First-principles data

Task: estimate the r²SCAN result for the (011) facet of HfVW (#74).
Answer: surface energy 2.85 J/m²

Q: What does r²SCAN give for the (10-10) facet of Rb2LiAlH6 (#164)?
A: The surface energy is 0.24 J/m².

Task: estimate the r2SCAN+rVV10 result for HoTiO3Cl (#12).
Answer: shear modulus 46 GPa and Young's modulus 121 GPa

Task: estimate the r2SCAN+rVV10 result for W2MnB2 (#127).
Answer: formation energy -0.45 eV per atom

Task: estimate the r²SCAN result for Mn6N (#12).
Answer: shear modulus 69 GPa and Young's modulus 163 GPa

Q: What does r²SCAN give for the (21-30) facet of 6H-BaTcO3?
A: The ionization energy is 3.36 eV.

Q: What does r²SCAN give for Ca2MgPd2 (Immm)?
A: The magnetic moment is 0.00 μB per atom.

Q: What does r²SCAN give for BaCaSn (#62)?
A: The density is 4.30 g/cm³, the energy above competing phases is -58 meV/atom and the cohesive energy is 3.29 eV/atom.

Task: estimate the r²SCAN result for dolomite-type barium titanium borate (#148).
Answer: shear modulus 47 GPa and Young's modulus 124 GPa

Task: estimate the r²SCAN result for BiAlS2 (#13).
Answer: magnetic moment 0.00 μB per atom

Experimentally, CaTiO3 (Pnma) has a shear modulus of 106 GPa (ultrasonic interferometry).
Task: estimate the r²SCAN result for orthorhombic CaTiO3 (Pnma).
Answer: shear modulus 113 GPa and Young's modulus 283 GPa

Q: What does r2SCAN+U give for rhodonite (manganese metasilicate) (#2)?
A: The calculated least direct gap is 3.29 eV.

Task: estimate the r²SCAN result for CaRu2GeN (#63).
Answer: formation energy -0.55 eV per atom

Q: What does r²SCAN give for the (100) surface of γ-TiAl (P4/mmm)?
A: The surface energy is 2.08 J/m².

Task: estimate the GGA-PBEsol result for the (110) facet of CuAuSn (#139).
Answer: surface energy 0.85 J/m²

Task: estimate the HSE result for ZrMoN2 (#62).
Answer: calculated band gap 0.00 eV

Q: What does r²SCAN give for the (112) surface of KSCN (Pbcm)?
A: The ionization energy is 5.62 eV.

Q: What does r2SCANh give for In4SeS5 (#74)?
A: The volume is 24.2 Å³ per atom.

Q: What does PBEsol+DMFT at 600 K, paramagnetic give for Co-åkermanite (Ca2CoSi2O7)?
A: The largest instantaneous local moment along one axis by DMFT is 2.89 μB, the paramagnet's largest lasting local moment along one axis by DMFT is 2.87 μB and the gap of the paramagnet by DMFT is 4.21 eV.

Task: estimate the r²SCAN result for HfMoP (#189).
Answer: magnetic moment 0.00 μB per atom

Task: estimate the a learned potential, quasi-harmonic to first order, on a structure that the potential relaxed and DFT didn't result for Mg3Ga2Se6 (#146).
Answer: thermal expansion along c at 300 K by a learned potential 4.0 10⁻⁶/K

In the lab, BaMoO4 (I41/a) shows a density of 4.975 g/cm³ (298 K).
Q: What does r2SCAN+U give for tetragonal barium molybdate?
A: The density is 4.91 g/cm³ and the energy above competing phases is -113 meV/atom.

Q: What does r²SCAN give for the (110) surface of La2TiN3 (Cmcm) (remark: perhaps lowered by a distortion)?
A: The surface energy is 0.91 J/m².

Task: estimate the HSE06+D3 result for ErAgTe2 (P-421m).
Answer: bulk modulus in HSE06 52 GPa, shear modulus in HSE06 27 GPa, Young's modulus in HSE06 70 GPa, mean sound speed 2.045 km/s and shear modulus of the softest plane and direction 15.0 GPa

Q: What does HSE give for Ca3CoRhO6 (#167)?
A: The calculated least direct gap is 1.28 eV.

Q: What does r²SCAN give for HfMnAl (#63)?
A: The magnetic moment is 0.00 μB per atom.

Task: estimate the r²SCAN result for Nb4AlC3 MAX phase.
Answer: magnetic moment 0.00 μB per atom

Task: estimate the r²SCAN result for Ba3Cr2WO9 (P63/mmc).
Answer: shear modulus 87 GPa and Young's modulus 217 GPa

Task: estimate the r²SCAN result for the (201) surface of Zr2Ti2C3 (C2/m).
Answer: work function 3.41 eV

Task: estimate the GGA-PBEsol result for Ti6InBi (#38).
Answer: shear modulus 50 GPa and Young's modulus 132 GPa

Q: What does r²SCAN give for K2NaAlO3 (#2)?
A: The density is 2.73 g/cm³ and the cohesive energy is 4.32 eV/atom.

Q: What does r²SCAN give for Mo2Cr21C6 (Fm-3m) (no spin)?
A: The shear modulus is 144 GPa and the Young's modulus is 375 GPa.